DFT results

SnGeSi8C10 (Pm) (+1.8% shear strain between [001] and [010]) was studied in HSE06@PBE, where its theoretical Eg equals 1.92 eV.
SrV7O12 (R-3) was studied in r2SCAN meta-GGA, where its maximum site-projected spin moment equals 2.020 Bohr magnetons.
Within WC, AuCuIn4 (I422) is found to have an atomic volume of 20.7 Å^3/atom.
Within LAK, W3Ti4MoSi8 (Pm) (-0.8% biaxial strain in the (010) plane) is found to have a theoretical Eg of 0.00 eV.
SrAl2SnO6 (I-42m) was studied in rigid-ion Morse (force field), where its atomic volume equals 10.4 Å^3/atom.
NaCuSe (P4/nmm) was studied in DFT (PBE), where its lowest zone-center optical phonon frequency (negative if imaginary) equals 44.17 cm^-1.
BAl2As2Sb (Imm2) was studied in MACE-MPA-0+D3(BJ) (machine-learned potential) (remark: without LO-TO splitting), where its top zone-centre optical mode equals 443 cm^-1.
tetragonal BaTiO3 (-1.2% biaxial strain in the (001) plane) was studied in DFT (PBE), where its lattice parameter along the a axis equals 3.948 angstrom, its c-axis length equals 4.336 angstrom, its density equals 5.728 g/cm³, its mean distance to the closest neighbouring atom equals 2.080 angstrom, its shortest O–neighbor distance in the first coordination shell equals 1.807 angstrom and its maximum distance from O to its first-shell neighbors equals 1.989 angstrom. Experimentally, unstrained BaTiO3 (P4mm) has a density of 6.08 g/cm³. Experimentally, unstrained BaTiO3 (tetragonal perovskite, P4mm) has a = 3.996, c = 4.03 Å (polycrystal, XRD).
Within WC, Si (Ia-3) is found to have a lowest zone-center optical phonon frequency (negative if imaginary) of 151.9 cm^-1.
Mg2Cd3Zn3O8 (P3m1) (+1.2% uniaxial strain along [0001]) was studied in DFT (PBEsol), where its strain energy equals 0.688 meV per atom and its σ (uniaxial, tension positive) equals 1.462 GPa.
Within DFT (PBEsol), B2 RuTa is found to have an atomic volume of 15.5 Å^3/atom. Measurements on RuTa (Pm-3m) find a volume of 16.19 Å³/atom (diffraction).
GeInSb3Te7 (P3m1) (on the lattice of GeBiSb3Te7) was studied in DFT-LDA, where its theoretical Eg equals 0.00 eV.
InGaPAs (Pm) (+1.5% biaxial strain in the (100) plane) was studied in DFT (PBEsol), where its strain energy equals 4.609 meV per atom and its average of the two in-plane principal stresses (tension taken as positive) equals 2.066 GPa.
HfZrO4 (P21/m) was studied in DFT (PBE), where its theoretical Eg equals 4.29 eV.
Within DFT (PBE), AgCuAl2 (Pmm2) is found to have a density of states within about 0.2 eV of the Fermi energy of 0.258 states/eV per atom, an average electron speed at the Fermi level of 8.482 10⁵ m/s, a polycrystalline shear modulus in the Voigt-Reuss-Hill approximation of 34.80 GPa, a VRH Young's modulus of 93.45 GPa, a Voigt-Reuss-Hill Poisson ratio ν_VRH of 0.343 and a longitudinal wave velocity of the polycrystalline aggregate of 4.888 km/s.
Within PET-OMat-S (machine-learned potential), PbSnSTe (R3m) is found to have an atomic volume of 30.0 Å^3/atom.
NiSi (F-43m) (at 12 GPa) was studied in MS2, where its density of states within about 0.2 eV of the Fermi energy equals 0.436 states/eV per atom and its average electron speed at the Fermi level equals 9.119 10⁵ m/s.
Within revTPSS, Ni3Si (Pm-3m) (on the lattice of Ni3Ge) is found to have an average electron speed at the Fermi level of 1.634 10⁵ m/s and a maximum site-projected spin moment of 0.000 Bohr magnetons.
YGaAlN3 (Cm) was studied in PET-OMat-S (machine-learned potential), where its polycrystalline shear modulus in the Voigt-Reuss-Hill approximation equals 72.77 GPa and its VRH Young's modulus equals 188.7 GPa.
ScAlN2 (R-3m) was studied in GW (G0W0 from PBE), where its theoretical Eg^dir equals 3.878 eV.
Zn2GeSiN4 (Pc) (+0.75% biaxial strain in the (001) plane) was studied in DFT (PBEsol), where its mh* (harmonic average over directions) equals 1.066 m_0, its strain energy equals 1.375 meV per atom and its average of the two in-plane principal stresses (tension taken as positive) equals 2.857 GPa.
Pb3Si2C3 (Amm2) was studied in DFT (PBE), where its density equals 7.020 g/cm³, its mean distance to the closest neighbouring atom equals 2.064 angstrom, its lattice parameter along the a axis equals 3.518 angstrom, its lattice constant b equals 6.387 angstrom, its c-axis length equals 15.03 angstrom and its avg. NN distance at the Pb site (2 neighbors) equals 2.419 angstrom.
Within vdW-DF, MgI2 (R-3m) (remark: without LO-TO splitting) is found to have a top zone-centre optical mode of 271 cm^-1.
HfTiNbN3 (P3m1) (-0.8% biaxial strain in the (0001) plane) was studied in DFT (PBE), where its atomic volume equals 10.6 Å^3/atom.